First-principles data

compound; space group; system; theory; remark; result; experiment
PbGe3Se6; Pm; +6.75% [100]/[010] shear strain; DFT-LDA; -; calculated band gap Eg 0.00 eV; -
CsCl-type cobalt monosilicide; Pm-3m; -; MS2; -; volume 10.6 Å³ per atom; -
Cd2SeTe; P-4m2; +1% [100] uniaxial strain; DFT-LDA; -; volume 30.5 Å³ per atom; -
Co8P8Te5Se3; P1; (001) biaxial strain, ε = -2%; DFT (PBEsol); doubtful: the cell isn't fully relaxed; "mh* (harmonic average over directions) 0.417 m_0; E_strain 14.75 meV atom⁻¹; half-trace of the in-plane stress tensor (compression negative) -7.910 GPa"; -
Ruddlesden-Popper Sr2TiO4; I4/mmm; -; DFT-LDA; -; calculated band gap Eg 1.97 eV; band gap = 3.25 eV (powder, photoelectrochemical photocurrent spectrum)
MgCd; P4/mmm; -; MACE-MPA-0 (machine-learned potential); -; enthalpy of formation -0.09 eV per atom; MgCd (Pmma): formation enthalpy = -16.7 kJ/mol (298 K)
InMn2Rh3; P4/mmm; uniaxial strain ∥ [001]: +1.6%, transverse dimensions constant; DFT (PBEsol); -; "E_strain 2.994 meV atom⁻¹; σ (uniaxial, tension positive) 4.113 GPa"; -
CaNb2S6; C2/m; -2% [100] uniaxial strain; hybrid DFT (HSE06); -; "calculated direct gap Eg,dir 1.861 eV; E_strain 1.631 meV atom⁻¹; σ (uniaxial, tension positive) -0.956 GPa"; -